Computed values

hcp Sc (0001) surface (space group P6_3/mmc), 15.3-Å-thick slab by LDA -> work function Φ 3.72 eV [experiment: Sc (P63/mmc): work function = 3.5 eV]
tetragonal LaPd2Sb2 (100) surface (space group P4/nmm), 9.3-Å-thick slab by r2SCAN -> work function Φ 4.20 eV
cubic AgSe (110) surface (space group F-43m), 6.2-Å-thick slab by PBEsol -> work function Φ 5.74 eV
TaMoS4 (space group Cm), sheet, 1 layer by PBE+D3(BJ) -> work function Φ 5.95 eV